Simulation summary

When HgZn4Te5 (I-4m2) is calculated with PBEsol, the ΔHf is -0.34 eV per atom.

When BaCuO2 (P3121) is calculated with r2SCAN, the lattice parameter a is 5.691 Å and the c lattice constant is 6.943 Å.

We ran r2SCAN on RuCu3Al8 (C222) and found that its lattice parameter a is 4.902 Å, its b-axis length is 8.438 Å and its c lattice constant is 8.543 Å.

When the (11-20) surface of Cu3Sn (P63/mmc) (11.0 Å film) is calculated with HSE06, the vacuum work function is 4.57 eV.

When Ba2TiTaO6 (Fm-3m) is calculated with LDA (remark: doubtful), the average DOS within approximately ±0.4 eV of the Fermi level is 0.219 states/eV per atom.

When the (001) surface of RhPt8Al2 (C2/m) (11.8 Å film) is calculated with WC (remark: doubtful: it includes the strain energy of another functional's geometry), the surface energy σ is 2.20 J m-2.

When a neutral Mg-on-Ni antisite in MgNiO3 (R-3) (40-atom cell) is calculated with PBEsol+U, the computed largest gap near EF is 1.429 eV and the computed HOMO-LUMO gap is 0.000 eV.

When the (001) surface of Ca3InN3 (Cmcm) (10.0 Å film) is calculated with HISS, the electron affinity (EA) is 2.70 eV.

We ran PET-MAD-S 1.6 (machine-learned potential) on a Cd-for-In substitution in SrAu2In (R-3m) (1 in 8) and found that its substitution energy E_sub is 0.21 eV.

We ran PET-OMat-S (machine-learned potential) on Mg2HfZr3In2 (Fmmm) and found that its ΔHf is -0.15 eV per atom.

We ran PET-MAD-S 1.6+D3(BJ) (machine-learned potential) on a 2D slab of PdPS (Pbcn) (1 layer) and found that its cleavage energy Ecl is 0.50 J m-2.

When an Au-for-Cu substitution (site 1 of 2) in Co7Ag5Cu2 (P3m1) (25% Au) is calculated with PBEsol, the lattice parameter a is 2.650 Å, the c lattice constant is 30.32 Å, the mean distance between the dopant and its 12 nearest neighbours is 2.762 Å and the atomic volume change ΔΩ/Ω0 is 1.697 %.

When a (001) thin film of Au2Ag8Zn (about 12 Å thick (on the ordered crystal's own axes)) is calculated with PBEsol, the lattice parameter a is 4.025 Å, the b-axis length is 14.60 Å, the mean nearest-neighbour distance is 2.769 Å and the thickness d from the bottommost to the topmost atom is 11.34 Å.

We ran PBEsol on the (001) surface of Ni8Al (I4/mmm) (7.0 Å film) and found that its vacuum work function is 4.98 eV.

When the (11-20) surface of YPd2Sb (P63/mmc) (11.3 Å film) is calculated with HSE06 (remark: doubtful: it includes the strain energy of another functional's geometry), the surface energy σ is 1.16 J m-2.

When HgHfTiAg (Cmm2) is calculated with r2SCAN, the bulk modulus is 112 GPa.

When Mn2Fe5Co (I4mm) is calculated with PBEsol, the elastic constant C13 is 200.1 GPa, the elastic constant C33 is 324.1 GPa, the elastic constant C44 is 164.7 GPa, the maximum site-projected spin moment is 2.461 μ_B, the Voigt-Reuss-Hill Poisson ratio ν_VRH is 0.304 and the aggregate compressional wave velocity VP is 6.684 km s⁻¹.

When a Ga-for-Zn substitution in Zn3Si3WO12 (R3) (1 in 6) is calculated with OFR2, the total spin magnetic moment of the cell is 1 μ_B and the maximum site-projected spin moment is 0.678 μ_B.

When PdNi2Si2 (P4/mbm) is calculated with HSE06, the cell volume per atom is 11.9 Å³ per atom.

We ran revTPSS on RuNi3Si8 (Fmmm) and found that its average DOS within approximately ±0.4 eV of the Fermi level is 0.225 states/eV per atom.

We ran HISS on the (010) surface of BaCaC2O6 (P21/m) (7.8 Å film) and found that its ionization potential (IP) is 7.46 eV.

When ZrMoO4 (Cmmm) is calculated with LDA, the total magnetic moment per atom is 0.33 μB/atom.

When an As-for-vanadium substitution in tetragonal zircon BiVO4 (1 in 6) is calculated with PBEsol, the computed largest gap near EF is 2.608 eV and the computed HOMO-LUMO gap is 2.608 eV.

When BaNb2O6 (C2/m) is calculated with PBEsol, the computed smallest valence-to-conduction band gap at the same k-point is 3.556 eV. Experiment gives BaNb2O6 (C2221) a band gap of 3.84 eV (powder, diffuse reflectance).